First-principles data

In the lab, KYS2 (R-3m) shows a band gap of 4.01 eV (doped, band edge in photoluminescence excitation). GGA-PBE predicts that KYS2 (R-3m) (on the lattice of KBiS2) has a calculated VBM–CBM gap of 2.50 eV.